Calculated properties

Formula  Space group  System  Method  Remark  Result  experimental value
Al2 P1 Sb1  Cm, No. 8  -  DFT-HSE06  -  theoretical largest eigenvalue gap in the neighborhood of the Fermi level 1.429 eV; theoretical energy gap between occupied and unoccupied states 1.429 eV  -
S1 Zn1  Cm, No. 8  carbon atom occupying a sulfur lattice site (C_S) (site 4 of 5), 1 out of 20  DD-RSH-CAM  -  theoretical largest eigenvalue gap in the neighborhood of the Fermi level 2.136 eV; theoretical energy gap between occupied and unoccupied states 0.000 eV; total spin moment per cell 2 μB; largest atomic spin magnetic moment 0.722 μB  undoped S1 Zn1 (cubic, F-43m): band gap 3.67 eV (298 K)
Al4ZrTiO10  Amm2  -  HISS  -  theoretical largest eigenvalue gap in the neighborhood of the Fermi level 5.817 eV; theoretical energy gap between occupied and unoccupied states 5.817 eV  -
Au1 I4 K5  I4/mmm, No. 139  neutral interstitial lithium (Li_i), periodic cell with 30 atoms  DFT-HSE06  -  theoretical largest eigenvalue gap in the neighborhood of the Fermi level 3.166 eV; theoretical energy gap between occupied and unoccupied states 0.000 eV  -
S5 Se3 Sn3 Ti1  Pm, No. 6  -  M06-SX  -  theoretical largest eigenvalue gap in the neighborhood of the Fermi level 0.600 eV; theoretical energy gap between occupied and unoccupied states 0.600 eV  -
F4 K1 Na1 O2 W1  P4/nmm, No. 129  nitrogen atom occupying an oxygen lattice site (N_O) (site 1 of 2), 25% N substitution  DD-RSH-CAM  doubtful: the k-mesh, or the interpolation on it, may be too coarse  theoretical largest eigenvalue gap in the neighborhood of the Fermi level 5.373 eV; theoretical energy gap between occupied and unoccupied states 5.373 eV  -
Al3 Ga4 In1 Sb8  Cm, No. 8  -  DFT-HSE06  -  theoretical largest eigenvalue gap in the neighborhood of the Fermi level 0.748 eV; theoretical energy gap between occupied and unoccupied states 0.748 eV  -
H6 La1 O12 P3  P3, No. 143  -  DFT-HSE06  -  theoretical largest eigenvalue gap in the neighborhood of the Fermi level 7.327 eV; theoretical energy gap between occupied and unoccupied states 7.327 eV  -
Ge1 Se10 Sn4  P-3m1, No. 164  neutral interstitial lithium (Li_i), periodic cell with 45 atoms  HSE06+D3(BJ)  -  theoretical largest eigenvalue gap in the neighborhood of the Fermi level 0.703 eV; theoretical energy gap between occupied and unoccupied states 0.000 eV  -
Cu2 Hg1 Sn1 Te4  I-42m, No. 121  cadmium atom occupying a copper lattice site (Cd_Cu), 1 out of 8  DFT-HSE06  -  theoretical largest eigenvalue gap in the neighborhood of the Fermi level 0.307 eV; theoretical energy gap between occupied and unoccupied states 0.000 eV  -
CsCaI3  Cmcm  Se substituting for I (5-fold site), 1 in 18  DD-RSH-CAM  doubtful  theoretical largest eigenvalue gap in the neighborhood of the Fermi level 3.332 eV  -
Cl1 H2 Lu1 O2  P21/m, No. 11  neutral chlorine vacancy (V_Cl), periodic cell with 24 atoms  DFT-PBEsol  -  theoretical largest eigenvalue gap in the neighborhood of the Fermi level 3.335 eV; theoretical energy gap between occupied and unoccupied states 0.030 eV  -
chalcopyrite CuGaSe2  I-42d, No. 122  -  DFT-HSE06  -  theoretical largest eigenvalue gap in the neighborhood of the Fermi level 1.358 eV; theoretical energy gap between occupied and unoccupied states 1.358 eV  band gap 1.7 eV (chalcopyrite, direct)
Al4 As3 Sb1  I-42m, No. 121  phosphorus atom occupying an arsenic lattice site (P_As) (site 1 of 2), 1 out of 15  DFT-r2SCAN  -  theoretical largest eigenvalue gap in the neighborhood of the Fermi level 1.480 eV; theoretical energy gap between occupied and unoccupied states 1.480 eV  -
Cd1 Mg2 O6 Te1  R3, No. 146  -  DFT-HSE06  -  theoretical largest eigenvalue gap in the neighborhood of the Fermi level 3.694 eV; theoretical energy gap between occupied and unoccupied states 3.694 eV  -
MgGeO3 ilmenite  -  -  DD-RSH-CAM  -  theoretical largest eigenvalue gap in the neighborhood of the Fermi level 7.668 eV; theoretical energy gap between occupied and unoccupied states 7.668 eV  MgGeO3 (Pbca): optical gap 5.68 eV (polycrystal, 295 K, diffuse reflectance)